Au₂Ca₂O₃ [Pmm2, orthorhombic] by r²SCAN -> calculated band gap 0.00 eV
Cu₂Pb₂O₇ [Fd-3m, cubic] by r2SCAN+U -> calculated band gap 0.00 eV
Nb4Tc2O15 [C2/c] by r²SCAN -> calculated band gap 0.09 eV
CrCoN₂ [P-4m2, tetragonal] by PBEsol -> calculated band gap 0.00 eV
lithium hexafluoroantimonate (LiSbF₆) [R-3, rhombohedral] by r²SCAN -> calculated band gap 6.25 eV
Cu₃BiCs₂S₄ [P2₁3, cubic] by r2SCANh -> calculated band gap 2.94 eV
In₃Ir₁₂TaB₂ [R3m, rhombohedral] by HSE06 -> calculated band gap 0.00 eV
Zr₄ThBa₂N₈ [R-3m, rhombohedral] by r²SCAN -> calculated band gap 0.38 eV
MoCuF₅ [C2/c, monoclinic] by HSE06 -> calculated band gap 1.88 eV
Tc₂In₂O₇ [Fd-3m, cubic] by HSE06 -> calculated band gap 1.74 eV
Al₃FeCeSi [P2₁/m, monoclinic] by HSE06 -> calculated band gap 0.00 eV
Cd₃₃Br₆₄ [R-3, rhombohedral] by HSE06 -> calculated band gap 0.45 eV
Mn₂C [Pnnm, orthorhombic] by PBEsol -> calculated band gap 0.00 eV
IrSi₂O₆ [P-1, triclinic], NM calculation by r2SCAN+rVV10 -> calculated band gap 0.00 eV
Nb₂HgSrO₇ [Imma, orthorhombic] by HSE06 -> calculated band gap 3.83 eV
BiGdO₃ [Cc, monoclinic] by HSE06 -> calculated band gap 2.78 eV [experiment: BiGdO3 (fluorite-type cubic, Fm-3m): band gap = 2.25 eV (powder, UV-Vis diffuse reflectance)]